Formula, Symmetry, Case, Theory, Remark, Result, expt.
OSbSe, C2, "2D sheet, 1L", GGA-PBEsol, -, electron affinity χ 3.5 eV, -
Ag11Nb4S16Zn, I-42m, -, r²SCAN, -, highest spin magnetic moment among all atomic sites 0.286 μ_B, -
Si4TaW, C2/m, -, LDA, -, average DOS within approximately ±0.4 eV of the Fermi level 0.248 states/eV per atom, -
Sc5SeS5, C2/m, "(100) surface, 16.4 Å film", r2SCAN+SOC, -, WF 3.4 eV, -
YSi3, I4/mmm, "W substituting for Y (17-fold site), 1 in 8", r2SCAN+SOC, -, substitution energy E_sub 4.1 eV, -
Cu2InLu2, P4/mbm, "(100) face, 10.9 Å slab", HSE, -, average DOS within approximately ±0.2 eV of the Fermi level 0.589 states/eV per atom, -
InPd2Th2, P4/mbm, "Th_In^{0} defect, supercell of 30 atoms", r2SCAN+SOC, -, average DOS within approximately ±0.4 eV of the Fermi level 0.734 states/eV per atom, -
AlPS3Se, P1, "Hg_Al defect, sublattice concentration 1/6", OFR2, doubtful: it includes the strain energy of another functional's geometry, substitution energy E_sub 3.2 eV, -
Ge7Y4, P21, "Sn_Ge defect (site 2 of 7), sublattice concentration 1/28", r²SCAN, "doubtful: the cells may differ in a second way, such as a distortion that only some of them made, so their differences needn't come from the stated change", substitution energy E_sub 0.4 eV, -
Bi3PPd8, Cm, -, AM05, doubtful: it includes the strain energy of another functional's geometry, E_form -0.3 eV/atom, -
Al5As3GaSb3, Pm, "V_Sb^{0} defect (site 2 of 3), supercell of 24 atoms", r²SCAN, -, average displacement of first-nearest-neighbor atoms away from the defect site -0.211 Å; maximum change in position of a host atom 0.692 Å, -
Hf2Ir2La, I4/mmm, "(100) face, 4.5 Å slab", r²SCAN, -, WF 3.5 eV, -
Y6ScAlN8, P2/m, "neutral Sc-on-Y antisite (site 1 of 4), 32-atom cell, from the pure elements", HSE, doubtful: it includes the strain energy of another functional's geometry, ΔE_f -0.4 eV, -
Cu2HgS2SiTe2, P1, -, PET-OMat-S (machine-learned potential), -, mean atomic volume 24 A^3/atom, -
HfIn2, I41/amd, -, r²SCAN, -, average DOS within approximately ±0.4 eV of the Fermi level 0.355 states/eV per atom, -
AlNi4Si3Y2, C222, "Ge_Si defect (4-fold site), sublattice concentration 1/9", GGA-PBEsol, -, average DOS within approximately ±0.4 eV of the Fermi level 0.593 states/eV per atom, -
Ca6GaZn5, Cmmm, -, PET-OMat-S (machine-learned potential), -, min. optical phonon freq. at Γ (imag. as negative) 54.08 1/cm, -
Rb2Sb2Sn, C2/c, "S_Sb defect, sublattice concentration 1/12", HSE, -, a-axis lattice constant 10.80 Å; lattice parameter b 14.81 Å; cell length c 7.543 Å; avg. dopant–NN distance (2 neighbors) 2.916 Å; ΔV_atom/V_atom -1.071 %, -
Se4Te2Zr3, -, 2D sheet, HSE, doubtful, electron affinity χ 4.8 eV, -
Cu2LaO4Sb2Se2, Fmmm, "Cd_Cu defect, sublattice concentration 1/6", r2SCAN+rVV10, -, a-axis lattice constant 5.477 Å; lattice parameter b 5.489 Å; cell length c 24.84 Å; avg. dopant–NN distance (8 neighbors) 2.704 Å; ΔV_atom/V_atom 2.241 %, -
F6In2MnZn, Fm-3m, "Sb_Mn defect, sublattice concentration 1/4", HSE, "doubtful: the moment doesn't fit the electron count, so bands are partly filled on this k-mesh", computed largest eigenvalue gap in the neighborhood of the Fermi level 3.637 eV; computed HOMO-LUMO gap 0.000 eV; M_tot per cell 14.75 μ_B; highest spin magnetic moment among all atomic sites 4.470 μ_B, -
MnP-type PdSi, -, "Ga_Pd defect, sublattice concentration 1/16", TM, doubtful: it includes the strain energy of another functional's geometry, substitution energy E_sub 2.3 eV, -
Cu6Ni5, C2/m, -, LDA, doubtful: it includes the strain energy of another functional's geometry, E_form 0.0 eV/atom, -
NbO8Sr6, Fm-3m, "V_O^{0} defect (5-fold site), supercell of 30 atoms", HSE, "doubtful: the run may have ended in a false, metastable or unconverged electronic or spin state", average DOS within approximately ±0.4 eV of the Fermi level 0.385 states/eV per atom, -
Ag2Li2P2Sr, R-3m, "S_P defect, sublattice concentration 1/8", r2SCAN+SOC, -, substitution energy E_sub -0.4 eV, -
MoSi2-type AlCr2, -, "Ti_Cr defect, sublattice concentration 1/18", GGA-PBEsol, -, substitution energy E_sub 0.1 eV, -
Hf2S3, C2/m, "(010) face, 10.6 Å slab", HSE03, -, computed bandgap energy 0.0 eV, -
Sn6SiO8, I-4m2, -, MS-PBEl, -, computed largest eigenvalue gap in the neighborhood of the Fermi level 1.540 eV; computed HOMO-LUMO gap 1.540 eV, -
Ga5P2Sb3, Imm2, "(100) surface, 8.3 Å film", sX-LDA, -, computed bandgap energy 1.2 eV, "GaP0.40Sb0.60 (alloy, zinc blende, F-43m): band gap = 1.04 eV (film, 300 K, spectroscopic ellipsometry)"
In4Bi, C2/m, "(001) surface, 16.5 Å film", HSE12s, doubtful: it includes the strain energy of another functional's geometry, surface formation energy 0.4 J m-2, -
CdHg2SeTe2, Imm2, -, GGA-PBEsol, -, computed HOMO-LUMO gap 0.000 eV, -
ordered Zr0.5Ti0.5O2, P4/nbm, -, PET-OMAD-S (machine-learned potential), -, mean atomic volume 10 A^3/atom, -